{"compound": "cubic ordered Sc0.75In0.25N", "space_group": "Pm-3m", "method": "DFT-PBE", "remark": "doubtful", "static relative permittivity": 70.6}
{"compound": "Si", "system": "atomically thin sheet", "method": "DFT-r2SCAN", "electron work function [eV]": 4.68}
{"compound": "ZnTe", "space_group": "F-43m", "system": "-2% biaxial strain in the (110) plane", "method": "SevenNet-l3i5 (machine-learned potential)", "strain energy [meV atom⁻¹]": 6.354, "average in-plane stress (σxx + σyy)/2 (tensile > 0) [GPa]": -1.742}
{"compound": "monoclinic ordered Hf0.25Ti0.75O2", "space_group": "Cm", "system": "-3.6% biaxial strain in (001), no Poisson relaxation", "method": "GFN1-xTB (tight binding)", "calculated direct gap Eg,dir [eV]": 2.071}
{"compound": "cubic PtSi", "space_group": "Fm-3m", "method": "MACE-MPA-0 (machine-learned potential)", "bulk modulus B [GPa]": 132}
{"compound": "B2 RuAl", "space_group": "Pm-3m", "method": "DFT-r2SCAN", "atomic volume [Å³/atom]": 13.3, "measured": "volume = 13.39 Å³/atom (diffraction)"}
{"compound": "hexagonal ordered CuTe0.5Se0.5", "space_group": "P-6m2", "method": "DFT-r2SCAN", "D(E) averaged from about 0.2 eV below to about 0.2 eV above EF [states/eV per atom]": 0.568, "avg. Fermi velocity vF [10⁵ m/s]": 6.138}
{"compound": "tetragonal Sr2ScNbO6", "space_group": "P4/mmm", "method": "rSCAN", "atomic volume [Å³/atom]": 13.5}
{"compound": "NaCuTe", "space_group": "P4/nmm", "method": "DFT-r2SCAN", "frequency of the lowest Γ-point optical mode (negative values denote imaginary frequencies) [cm-1]": -29.34}
{"compound": "trigonal CoAg", "space_group": "P3m1", "system": "FM state", "method": "DFT (LDA)", "total magnetic moment per atom [μB/atom]": 0.81}
{"compound": "rhombohedral ScGaO3", "space_group": "R32", "system": "ε_biax = +1% in the (0001) plane", "method": "CHGNet 0.3.0 (machine-learned potential)", "atomic volume [Å³/atom]": 11.1}
{"compound": "CdZn4SeTe4", "space_group": "R-3m", "method": "MACE-MPA-0 (machine-learned potential)", "frequency of the lowest Γ-point optical mode (negative values denote imaginary frequencies) [cm-1]": -44.92}